With LAK, we obtain for germanium (Ge) a volume of 24.3 Å³/atom. When Ge (Fd-3m) is measured, the volume is 22.64 Å³/atom (298 K, diffraction). With GFN1-xTB (tight binding), we obtain for Ge6 Pb1 Si1 (#38) (+0.8% axial strain in the [010] direction) an energy relative to the unstrained cell of 0.355 meV/atom and a uniaxial stress, positive in tension of 0.547 GPa. Calculations on monoclinic indium(II) selenide (+2.25% axial strain in the [010] direction) with PBE+D3(BJ) (remark: without LO-TO splitting) yield a highest zone-center phonon of 210 cm-1. In the lab, unstrained InSe (gamma (layered), R3m) shows a highest zone-centre phonon of 227 cm⁻¹ (Raman). Calculations on Cd4S3Te (Cm) with AM05 yield a hole mass (harmonic mean over directions) of 0.259 m_e.